Simulation summary

Within HSE06, a Ti-for-Cu substitution (Ti_Cu) in chalcopyrite CuGaTe2 (I-42d) (1 in 8) (remark: doubtful: the moment doesn't fit the electron count, so bands are partly filled on this k-mesh) is found to have a calculated widest gap near the Fermi level of 1.291 eV, a calculated gap between filled and empty levels of 0.000 eV, a net spin moment of the cell of 2 μB and a largest spin moment on one atom of 1.642 μB. In the lab, undoped CuGaTe2 (chalcopyrite, I-42d) shows a band gap of 1.2 eV (300 K). Cl substituting for Br in NbBr2I2 (Immm) (1 in 12) was studied in HISS, where its calculated widest gap near the Fermi level equals 2.122 eV and its calculated gap between filled and empty levels equals 2.122 eV. Within HSE06, Zn2PBr (P-4m2) is found to have a calculated widest gap near the Fermi level of 2.458 eV and a calculated gap between filled and empty levels of 2.458 eV. Within PBEsol, Cu2GaAlTe4 (I-42m) is found to have a calculated widest gap near the Fermi level of 0.223 eV and a calculated gap between filled and empty levels of 0.223 eV. Experimentally, Cu2GaAlTe4 (alloy, I-42d) has a band gap of 1.42 eV (nanostructure). Within PBEsol, a neutral Hg antisite on the I site (Hg_I) in a sheet of HgGaTeI (36-atom cell) is found to have a calculated widest gap near the Fermi level of 1.694 eV and a calculated gap between filled and empty levels of 0.000 eV. BaOsTeO6 (P312) was studied in HSE06 (remark: doubtful), where its calculated widest gap near the Fermi level equals 1.461 eV. A Te-for-Zn substitution (Te_Zn) in orthorhombic perovskite ZnGeO3 (1 in 8) was studied in HSE06, where its calculated widest gap near the Fermi level equals 2.827 eV and its calculated gap between filled and empty levels equals 2.827 eV. Within HSE06, CaScCuS2Te (Cmcm) is found to have a calculated widest gap near the Fermi level of 0.849 eV and a calculated gap between filled and empty levels of 0.849 eV. Within HSE06, a N-for-Ga substitution (N_Ga) (3-fold site) in FeGa3 (P4_2/mnm) (1 in 24) is found to have a calculated widest gap near the Fermi level of 0.578 eV and a calculated gap between filled and empty levels of 0.578 eV. A Sb-for-Mg substitution (Sb_Mg) in orthorhombic MgSiN2 (12.5% Sb) was studied in HSE06, where its calculated widest gap near the Fermi level equals 1.206 eV, its calculated gap between filled and empty levels equals 1.190 eV, its net spin moment of the cell equals 1 μB and its largest spin moment on one atom equals 0.209 μB. When undoped MgSiN2 (Pna21) is measured, the band gap is 5.6 eV (X-ray emission and absorption). Within evGW0@r2SCAN, CdZn4Te5 (Cm) is found to have a calculated widest gap near the Fermi level of 2.214 eV and a calculated gap between filled and empty levels of 2.214 eV. A Pb-for-Sb substitution (Pb_Sb) (3-fold site) in a sheet of Sc2Sb2Se3Te3 (12.5% Pb) was studied in HSE06, where its calculated widest gap near the Fermi level equals 0.979 eV and its calculated gap between filled and empty levels equals 0.000 eV.